Computed values

Formula; Symmetry; Case; Functional; Remark; Calculated band gap [eV]; measured
NaO2Br; P21/c, No. 14; -; MS-PBEl; -; 2.7; -
DyAgTe2 (100); P-421m, No. 113; film thickness 3.5 Å; PBEsol+SOC; -; 0.0; -
Ti4TaN4; I4/m, No. 87; -; HISS; -; 0.0; -
hexagonal perovskite rubidium cobalt trichloride (11-20); P63/mmc, No. 194; film thickness 13.8 Å; DFT-HSE06; doubtful: the cell's symmetry or starting geometry may have kept it from a lower structure; 3.9; -
Cs2CaH4; I4/mmm, No. 139; -; GW (G₀W₀@HSE06); -; 5.8; -
MoGaO4; I41md; -; HSE03; -; 1.8; -
ordered Cd0.8Hg0.2S0.4Se0.6 (11-20); R3m, No. 160; film thickness 4.2 Å; HSE12; -; 2.9; -
LaRuGe (100); P4/nmm, No. 129; film thickness 4.3 Å; DFT-PBEsol; -; 0.0; -
NaLiZnTe2 (11-20); P3m1, No. 156; film thickness 13.3 Å; DFT-HSE06; -; 2.4; -
beta-zinc molybdate; -; -; r2SCAN+rVV10; -; 2.5; band gap = 3.17 eV (powder, diffuse reflectance)
CoPtNi5 (11-20); R3m, No. 160; film thickness 6.4 Å; DFT (LDA); -; 0.0; -
LiYbPb; -; thin (11-20)-oriented layer, roughly 10 Å in thickness, outermost Li sites occupied by Au; HISS; -; 0.0; -